DFT results

r²SCAN+rVV10 run on C10H14CdN4O4 (space group P-1) finished: volume = 9.3 Å³/atom; vs measured: volume = 10.08 Å³/atom (293 K, diffraction)
r²SCAN+U shifted to the HSE06 gap run on Na2Ni(AsO4)(CO3) (space group P21/m) finished: refractive index at 589 nm (along b) = 1.32, refractive index at 589 nm (perpendicular to the bc plane) = 1.80, refractive index at 589 nm (along c) = 2.31
r²SCAN + spin-orbit coupling run on cubic Ba4O3 (space group P-43m, No. 215) finished: valence spin splitting = 0.00 meV, valence spin splitting coefficient α = 0.06 eV Å, conduction spin splitting = 0.00 meV
DFT-r2SCAN run on cubic V6CoNi (space group Pm-3, No. 200) finished: mean Bader charge (V) = 0.52 e, mean Bader charge (Co) = -1.62 e, mean Bader charge (Ni) = -1.53 e
DFT-HSE06 run on Tl2SrCaBr6 (space group R3) finished: calculated band gap = 5.00 eV
DFT-r2SCAN run on RhAu2In2Bi2 (space group C2/m) finished: elastic constant (C44) = 28.6 GPa, elastic constant (C55) = 36.7 GPa, elastic constant (C66) = 24.3 GPa, elastic constant (C15) = -16.7 GPa, elastic constant (C25) = 6.8 GPa, elastic constant (C35) = 11.0 GPa
DFT-r2SCAN run on tetragonal CaY2Sn9 (space group P4/mmm, No. 123), Sn-119 Mossbauer data finished: mean isomer shift against CaSnO3 or SnO2 = 2.51 mm/s
DFT-r2SCAN run on rhombohedral MgNi3 (space group R-3m, No. 166) finished: log moment slope with log volume = 2.11, hydrostatic bulk modulus = 145 GPa